Simulation summary

We ran GGA-PBEsol on tetragonal Pb<sub>2</sub>Sn<sub>2</sub>Se<sub>2</sub>TeS (P4/mmm, #123) (superlattice with a 2 + 2 repeat) and found that its theoretical density is 7.172 g/cm³, its mean nearest-neighbour distance is 2.972 Å, its unit-cell edge length a is 4.301 Å, its lattice parameter c is 24.27 Å, its average bond length from Te to its 6 closest atoms is 3.083 Å and its average bond length from S to its 6 closest atoms is 2.996 Å. When rhodochrosite (manganese(II) carbonate) is calculated with WC (remark: not the ground state; doubtful: it includes the strain energy of another functional's geometry), the heat of formation is -1.44 eV/atom. When it is measured, the formation enthalpy is -212 kcal/mol (298 K). When AgAuCu2Sn2 (P4/mmm) (2 + 2 superlattice) is calculated with LAK (remark: doubtful: it includes the strain energy of another functional's geometry), the heat of formation is 0.13 eV/atom. When a sheet of PtNiSe2 is calculated with optB88-vdW, the density of states N(E) averaged over approximately E<sub>F</sub> ± 0.2 eV is 0.647 states/eV per atom. We ran GGA-PBEsol on tetragonal Ta<sub>4</sub>CN<sub>2</sub> (I-4m2, #119) and found that its density of states N(E) averaged over approximately E<sub>F</sub> ± 0.4 eV is 0.393 states/eV per atom. We ran PET-OMat-S (machine-learned potential) on orthorhombic CaMgAsI (Pmm2, #25) and found that its heat of formation is -0.92 eV/atom. We ran r²SCAN on orthorhombic AlGaAsP (Pmm2, #25) (superlattice with a 2 + 2 repeat) (remark: doubtful) and found that its electron effective mass is 0.38 m₀. When ordered In$_{0.25}$Ga$_{0.25}$Al$_{0.5}$As$_{0.75}$Sb$_{0.25}$ (#1) (1 + 1 superlattice) is calculated with PBEsol+D3(BJ) (remark: doubtful: it includes the strain energy of another functional's geometry), the heat of formation is -0.20 eV/atom. When cubic Nb<sub>3</sub>Sb (Pm-3n, #223) is calculated with LDA, the density of states N(E) averaged over approximately E<sub>F</sub> ± 0.4 eV is 0.611 states/eV per atom. We ran GGA-PBE on trigonal TaZrNbN<sub>3</sub> (P3m1, #156) and found that its heat of formation is -1.19 eV/atom. When an ultrathin sheet of indium monoselenide (2L, parallel orientation, Se eclipsing Se) is calculated with r²SCAN, the conduction band minimum below the vacuum level is 4.42 eV. When monoclinic Mg<sub>3</sub>Zn<sub>3</sub>SSe<sub>5</sub> (Cm, #8) (superlattice with a 2 + 2 repeat) is calculated with r²SCAN, the electron effective mass is 0.18 m₀. When Al2AsP (P3m1) (1 + 1 superlattice) is calculated with GGA-PBEsol, the computed electronic band gap is 1.60 eV. When wurtzite mercuric sulfide is calculated with GGA-PBE, the average volume per atom is 26.9 Å3/atom. When HgS (F-43m) is measured, the volume is 25.05 Å³/atom (diffraction). When orthorhombic titanium(II) sulfide (Cmcm, #63) is calculated with LDA (remark: doubtful: the average over energy may be far from the value at the Fermi level itself, and can even change the other way), the density of states N(E) averaged over approximately E<sub>F</sub> ± 0.4 eV is 0.561 states/eV per atom. We ran MACE-MPA-0 (machine-learned potential) on HfSnGeSiO8 (Cmmm) (2 + 2 superlattice) and found that its shear modulus (VRH average) is 115.2 GPa, its VRH-averaged elastic modulus E is 292.1 GPa, its ν<sub>VRH</sub> is 0.268, its longitudinal wave velocity of the polycrystalline aggregate is 7.291 km/s, its polycrystalline shear wave velocity is 4.107 km/s and its θ<sub>D</sub> from elastic constants is 618.2 K.